Simulation summary

Task: estimate the r2SCAN+rVV10 with HSE06 band edges result for Sb on Te's site in BiGaTe (space group Cm) (site 2a at 0.25 0 0.68).
Answer: (0/-) charge transition level above the VBM 0.19 eV and (0/-) charge transition level below the CBM 1.31 eV

Q: What does r2SCAN+rVV10 with HSE06 band edges give for a Hf vacancy defect (Vac(Hf)) in 1T-HfSe₂ (space group P3̄m1) (under the most favorable growth conditions for the defect)?
A: The E_form at the VBM (q = +2) is 2.37 eV, the E_form at the VBM (q = +1) is 2.62 eV, the E_form at the VBM (q = 0) is 2.56 eV, the E_form at the VBM (q = -1) is 3.21 eV and the E_form at the VBM (q = -2) is 3.62 eV.

Q: What does r2SCAN+rVV10 give for AgScP₂S₆ (space group P3̄1c)?
A: The V/N is 21.2 A^3/atom.
Measurements on it find a volume of 21.28 Å³/atom (diffraction).

Task: estimate the r2SCAN result for the (100) surface plane of PtSnTe (space group P2₁3) (outermost layer SnTe, subsurface 2 Pt).
Answer: vertical relaxation of surface tellurium (negative towards the centre of the slab) -0.02 Å and vertical relaxation of surface tin (negative towards the centre of the slab) -0.29 Å

Q: What does HSE06 give for La migration by the interstitial mechanism in C (space group Fd-3m) (diamond-cubic, charge +3) (remark: In r2SCAN, with 2 unpaired electrons, a form that isn't compact lies up to 1.6 eV below the one that the barrier counts from)?
A: The ΔEm for 3D migration is 2.80 eV.

Q: What does r2SCAN+rVV10 give for Sc₅SbTe₅ (space group C2/m)?
A: The DOS at EF with SOC is 0.41 per eV per atom.

Task: estimate the r2SCAN result for the (10-14) surface of KYbS2 (space group R-3m) (ending in S over KYb).
Answer: mean in-plane tensile surface stress 0.7 N/m

Task: estimate the r2SCAN+rVV10 result for Sn₂TaSe₆ (space group C2/m).
Answer: single-layer thickness (outermost atoms, center to center) 3.23 Å, repeat distance per layer in the bulk 6.24 Å and closest atomic contact between neighboring layers 3.67 Å

Task: estimate the r2SCAN with HSE06 band edges result for F on O's site in Ba3Si2B6O16 (space group P-1) (site 2i at 0.2 0.32 0.99).
Answer: PL FWHM (300 K, hole capture, initial charge -1) 1.10 eV

Task: estimate the r2SCAN+rVV10 result for the (011̄2) surface plane of CuGaTe₂ (space group R3m) (outermost layer Te, subsurface Te and Ga and, on the other side, outermost layer Cu, subsurface Ga).
Answer: surface energy averaged over both terminations 0.47 J m-2 and tensile surface stress averaged over both faces and all in-plane directions 0.4 N/m

Task: estimate the r2SCAN result for the (101) surface plane of TiPt₅Ga (space group P4/mmm) (outermost layer Pt, subsurface Pt and Pt).
Answer: work function 4.89 eV

Q: What does r2SCAN give for the (111) surface plane of CePt₄In (space group F4̄3m) (outermost layer a half layer of In, subsurface Pt)?
A: The work function is 4.04 eV.

Task: estimate the r2SCAN result for the (101) surface plane of YNiGe (space group Pnma) (outermost layer Y₂NiGe, subsurface NiGe).
Answer: vertical relaxation of surface nickel (negative towards the centre of the slab) -0.52 Å, vertical relaxation of surface yttrium (negative towards the centre of the slab) -0.03 Å and vertical relaxation of surface germanium (negative towards the centre of the slab) -0.12 Å

Q: What does HSE06 give for the (011̄) surface plane of Nb₂Se₉ (space group P1̄) (outermost layer 3 Se, subsurface 2 Se, from the bulk band edges)?
A: The electron affinity (EA) is 3.82 eV.

Q: What does r2SCAN give for the (101̄1) surface plane of RbYbO₂ (space group R3̄m) (outermost layer a half layer of Rb, subsurface O)?
A: The calculated surface gap is 0.62 eV.

Q: What does r2SCAN give for the (112) surface of Sr5Si3 (space group I4/mcm) (ending in half a plane of Sr over Sr)?
A: The mean in-plane tensile surface stress is 0.8 N/m.

Task: estimate the r2SCAN+rVV10 result for a neutral As vacancy in Bi2AsS2 (space group C2/m) (As-rich).
Answer: ΔEf 1.42 eV

Task: estimate the HSE06 result for interstitial Mg in Li2MgBr4 (space group Cmmm) (remark: further charges may be stable).
Answer: (2+/+) charge transition level above the VBM 4.58 eV, (2+/+) charge transition level below the CBM 1.22 eV, (+/0) charge transition level above the VBM 4.99 eV and (+/0) charge transition level below the CBM 0.81 eV

Task: estimate the HSE06 result for B on Ga's site next to Cd on Ga's site in wurtzite GaN (space group P63mc).
Answer: Eb (isolated defects minus complex) for B(Ga)• + Cd(Ga)× -> (B(Ga)-Cd(Ga))• 0.36 eV, Eb (isolated defects minus complex) for B(Ga)× + Cd(Ga)× -> (B(Ga)-Cd(Ga))× 0.37 eV and Eb (isolated defects minus complex) for B(Ga)× + Cd(Ga)′ -> (B(Ga)-Cd(Ga))′ 0.24 eV

Task: estimate the r2SCAN result for In on Hf's site next to Si on Hf's site in monoclinic HfO2 (space group P21/c) (remark: some electrons of In_Hf–Si_Hf(-3) may be the host's own; some electrons of Si_Hf(-2) may be the host's own).
Answer: Eb (isolated defects minus complex) for In(Hf)′ + Si(Hf)′′ -> (In(Hf)-Si(Hf))′′′ -0.12 eV

Q: What does r2SCAN give for the (100) surface plane of LaZnSbO (space group P4/nmm) (outermost layer LaZnSbO, subsurface LaZnSbO, from the bulk band edges)?
A: The IP is 3.35 eV.

Task: estimate the HSE06 result for interstitial Ni in ZrO2 (space group P42/nmc) (remark: further charges may be stable).
Answer: ZPL (h⁺ capture at q = +1) 3.55 eV, reorganization energy for hole capture by the q = +1 defect 1.41 eV, mean energy of the phonons coupled to hole capture by a centre of charge +1 54 meV, lower bound on the Huang–Rhys factor S for hole capture in charge state +1 26.2, crossing-point barrier for nonradiative multiphonon hole capture by the center in charge state +1 0.81 eV and emission peak energy for radiative hole capture in charge state +1 2.13 eV

Q: What does r2SCAN with HSE06 band edges give for Sn replacing Bi (Sn(Bi)) in CaBi₂O₄ (space group C2/c) (8f (0.08, 0.26, 0.99), growth conditions giving the lowest defect formation energy)?
A: The E_form at the VBM (q = +1) is 0.18 eV, the E_form at the VBM (q = 0) is 1.75 eV and the E_form at the VBM (q = -1) is 3.56 eV.

Q: What does r2SCAN with HSE06 band edges give for P vacancy in Li3P7 (space group P212121) (site 4a at 0.03 0.94 0.57, in the growth that favours it most) (remark: further charges may be stable)?
A: The E_form at the VBM (q = -3) is 7.21 eV.